Computed values

HfSnGe$_{2}$O$_{8}$ (Pmmm) was studied in DFT (PBEsol) (remark: without LO-TO splitting), where its maximum zone-center phonon frequency (no LO-TO splitting) equals 797 cm-1. HfPtAgCu (I$\bar{4}$m2) (lattice fixed to that of HfPtPdCu) was studied in DFT (PBEsol), where its mean distance to the closest neighbouring atom equals 2.763 Å and its mean distance between the silver site and the 12 closest atoms equals 2.774 Å. Within HSE06 hybrid DFT, ε-dititanium nitride (P4$_{2}$/mnm) is found to have a mean atomic volume of 12.1 Å³/atom. Experiment gives it a volume of 12.37 Å³/atom (diffraction). Within HSE06 hybrid DFT, La2ZnAl3 (R-3m) is found to have a calculated band gap of 0.00 eV. Within DFT (PBEsol), InGaPSb (R3m) (remark: without LO-TO splitting) is found to have a maximum zone-center phonon frequency (no LO-TO splitting) of 304 cm-1. Within r²SCAN+rVV10, ordered PdGe$_{0.5}$Si$_{0.5}$ (Pmc2$_{1}$) is found to have a mean atomic volume of 15.3 Å³/atom. ordered La$_{3}$As$_{0.5}$P$_{1.5}$ (Cm) was studied in HSE06 hybrid DFT, where its calculated band gap equals 0.00 eV. Within vdW-DF-cx, NiAu$_{2}$Si (I$\bar{4}$m2) is found to have a calculated band gap of 0.00 eV. Ga$_{4}$C$_{2}$SSe (I$\bar{4}$) was studied in DFT (PBEsol), where its static dielectric constant ε$_{0}$ equals 13.7. InPb (Fddd) was studied in PBEsol+D3(BJ), where its DOS near E$_{F}$ (about ±0.4 eV) equals 0.487 states/eV per atom. Within r2SCAN meta-GGA, ZnAl$_{2}$SeS$_{3}$ (Cm) is found to have a density ρ of 3.263 g/cc, a mean distance to the closest neighbouring atom of 2.300 Å, a unit-cell parameter a of 7.378 Å, a b lattice parameter of 7.459 Å, a lattice parameter c of 5.448 Å and a conventional unit cell angle β of 91.05 °. CaTeF6 (Fm-3m) was studied in DFT (PBEsol), where its static dielectric constant ε$_{0}$ equals 6.2. Within PET-MAD-S 1.6 (machine-learned potential), Cs$_{4}$GaI$_{5}$ (I4) is found to have a mean atomic volume of 54.5 Å³/atom. Within DFT (PBEsol), Fe$_{5}$Ni$_{3}$ (R32) is found to have an incompressibility of 199 GPa. Hg$_{2}$GeTe$_{4}$ (I$\bar{4}$2m) was studied in PBEsol+D3(BJ) (remark: doubtful: it includes the strain energy of another functional's geometry), where its heat of formation equals 0.05 eV atom⁻¹. Within r²SCAN+D3(BJ), Bi2Te3-type indium sesquitelluride (-2.4% uniaxial deformation along [0001]) is found to have a mean atomic volume of 30.5 Å³/atom. Experiment gives unstrained In2Te3 (F-43m) a volume of 35.18 Å³/atom (diffraction). LaYPdCu (Amm2) was studied in DFT (PBEsol), where its ν$_{VRH}$ equals 0.369, its longitudinal wave speed c$_{L}$ in a polycrystal equals 3.702 km s⁻¹, its shear sound speed (polycrystalline) equals 1.686 km s⁻¹ and its Debye characteristic temperature from elastic data equals 199.5 K. KLi2SbS4 (I-42m) was studied in PET-OMat-S (machine-learned potential), where its Hill-averaged shear modulus G$_{H}$ equals 12.01 GPa, its aggregate Young's modulus Y (VRH) equals 30.86 GPa, its C$_{11}$ equals 48.64 GPa, its C$_{12}$ equals 22.26 GPa, its C$_{13}$ equals 17.50 GPa and its C$_{33}$ equals 22.79 GPa. Within DFT (PBEsol), Al8Ge (I4/mmm) (remark: without LO-TO splitting) is found to have a maximum zone-center phonon frequency (no LO-TO splitting) of 285 cm-1. Within r2SCAN meta-GGA, TaNbGe (Fmmm) (+2% uniaxial deformation along [001]) is found to have a DOS near E$_{F}$ (about ±0.2 eV) of 0.643 states/eV per atom, an elastic strain energy of 5.337 meV atom⁻¹ and an applied uniaxial stress (σ > 0 for tension) of 4.967 GPa. Within rVV10, W$_{2}$TiMoSe$_{8}$ (Pmm2) is found to have a lowest Γ-point phonon frequency excluding acoustic modes (imaginary reported as negative) of 20.53 cm-1. Sc$_{4}$O$_{2}$SbTe (P$\bar{6}$m2) was studied in DFT (PBEsol), where its density ρ equals 5.827 g/cc, its mean distance to the closest neighbouring atom equals 2.426 Å, its unit-cell parameter a equals 3.422 Å, its lattice parameter c equals 12.96 Å and its mean distance between the oxygen site and the 6 closest atoms equals 2.272 Å. rhombohedral moly disulfide (+2% uniaxial deformation along [0001]) was studied in r²SCAN+rVV10, where its mean atomic volume equals 18.3 Å³/atom. In the lab, unstrained MoS2 (R3m) shows a volume of 17.73 Å³/atom (diffraction). SnGe$_{2}$SiO$_{8}$ (C2/m) was studied in DFT (PBEsol) (remark: without LO-TO splitting), where its maximum zone-center phonon frequency (no LO-TO splitting) equals 816 cm-1. Within r2SCAN meta-GGA, AlGa$_{2}$P$_{2}$Sb (Cm) is found to have a shortest Sb–X distance (X in the first shell) of 2.588 Å and a longest Sb bond length in the first coordination shell of 2.653 Å. Ba$_{3}$SnS$_{4}$ (Pmm2) was studied in HSE06 hybrid DFT, where its mean atomic volume equals 31.3 Å³/atom. Within DFT (PBEsol), PdCu$_{3}$ (R$\bar{3}$m) is found to have a DOS near E$_{F}$ (about ±0.4 eV) of 0.388 states/eV per atom. Within TASK, Zr$_{2}$TiS$_{2}$Se$_{4}$ (P3m1) is found to have a calculated direct gap E$_{g}$,dir of 0.480 eV. Within r2SCAN meta-GGA, SrHgSi (P6$_{3}$/mmc) (remark: without LO-TO splitting) is found to have a maximum zone-center phonon frequency (no LO-TO splitting) of 262 cm-1. Within HSE06 hybrid DFT, Sc$_{2}$BiGaO (P4/mmm) (remark: doubtful: the cell and its end members may not have kept one structure) is found to have a mixing energy relative to Sc$_{3}$GaO and Bi$_{3}$GaO in the Pm$\bar{3}$m structure of -3.662 meV atom⁻¹. Within r2SCAN meta-GGA, Ca2MgS3 (Cc) is found to have an average electron effective mass of 0.35 m_0. Within DFT (PBEsol), CaLaZn$_{4}$ (F$\bar{4}$3m) is found to have an orientationally averaged unscreened plasma frequency of 4.203 eV, a ρ$_{0λ}$ averaged over transport directions of 15.48 10⁻¹⁶ Ω m², a ν$_{VRH}$ of 0.260, a longitudinal wave speed c$_{L}$ in a polycrystal of 4.113 km s⁻¹, a shear sound speed (polycrystalline) of 2.341 km s⁻¹ and a Debye characteristic temperature from elastic data of 287.0 K.